DFT results

Q: What does GGA-PBEsol give for L12 FePd₃ (spins alternating (110) planes)?
A: The computed bandgap energy is 0.00 eV.
As measured, FePd3 (Pm-3m) has a band gap of 0 eV (a metal, no gap).

Task: estimate the GGA-PBEsol result for silver (+1.5% biaxial strain in the (110) plane).
Answer: DOS within ~0.2 eV of E_F 0.265 states/eV per atom, average electron speed at the Fermi level 14.13 10⁵ m/s, strain energy per atom 3.873 meV atom⁻¹ and mean biaxial stress (tension positive) 2.627 GPa

Task: estimate the GGA-PBEsol result for rhombohedral KClF₆ (R3̄m).
Answer: V/N 15.3 A^3/atom

Q: What does DD-r²SCANH give for triclinic C₆H₄S₄ (P1̄)?
A: The computed E_g (direct) is 3.628 eV.

Q: What does BLYP give for rhombohedral LaAuCu₂ (R3m)?
A: The formation enthalpy is -0.42 eV atom⁻¹.

Task: estimate the GGA-PBEsol result for TaMo (Pm-3m).
Answer: DOS within ~0.2 eV of E_F 0.593 states/eV per atom and average electron speed at the Fermi level 8.002 10⁵ m/s

Q: What does GGA-PBEsol give for tetragonal Ga₃Al₂As₅ (I4̄m2) (-2% biaxial strain in the (001) plane)?
A: The strain energy per atom is 6.823 meV atom⁻¹ and the mean biaxial stress (tension positive) is -2.404 GPa.

Q: What does GGA-PBEsol give for rhombohedral Sr₂Cu₂Al (R3̄m) (-2.4% biaxial strain in the (0001) plane)?
A: The V/N is 27.3 A^3/atom.

Q: What does r²SCAN give for 36H-silicon carbide (P3m1) (-0.75% biaxial strain in the (0001) plane)?
A: The V/N is 10.2 A^3/atom.
In the lab, unstrained SiC (P3m1) shows a volume of 10.33 Å³/atom (diffraction).

Task: estimate the SevenNet-l3i5 (machine-learned potential) result for RuAs4 (C2221).
Answer: K_0 116 GPa

Q: What does revTPSS give for trigonal SbSe₂ (P3̄m1)?
A: The DOS within ~0.2 eV of E_F is 0.541 states/eV per atom and the average electron speed at the Fermi level is 4.748 10⁵ m/s.

Task: estimate the GGA-PBEsol result for ZrCuSn (Pnma).
Answer: computed bandgap energy 0.00 eV